DFT results

Within r²SCANh, monoclinic AgIn(SO₄)₂ (space group C2/m, No. 12) is found to have a calculated least direct gap of 4.27 eV, a density of 4.25 g/cm³ and an energy above competing phases of 3 meV/atom.
Within r2SCAN, Zr4PdCuGe4P2S2 (space group P-4m2) is found to have a volume of 16.9 Å³/atom.
Within PBEsol, cubic LiCu₄Sb (space group F4̄3m, No. 216) is found to have a bulk modulus of 109 GPa.
Within r2SCAN, a (211)-oriented surface of cubic Pd₃AuN (space group Pm3̄m, No. 221) is found to have a surface energy of 1.45 J/m2.
A (101)-oriented surface of orthorhombic Sb(BF₄)F₄ (space group Cmcm, No. 63) was studied in r²SCAN+rVV10, where its surface energy equals 0.12 J/m2.
Within r2SCAN, rhombohedral Sc₃InHfN₅ (space group R3m, No. 160) is found to have a bulk modulus of 220 GPa.
Within HSE06, rhombohedral KTaN₂ (space group R3̄m, No. 166) is found to have a calculated least direct gap of 2.89 eV and a calculated band gap with spin-orbit coupling of 2.00 eV. Experimentally, KTaN2 (Pbca) has a band gap of 2.5 eV (powder, diffuse reflectance).
tetragonal Sr₄NiPd₃B₄N₄ (space group P4̄2m, No. 111) was studied in r2SCAN, where its bulk modulus equals 111 GPa.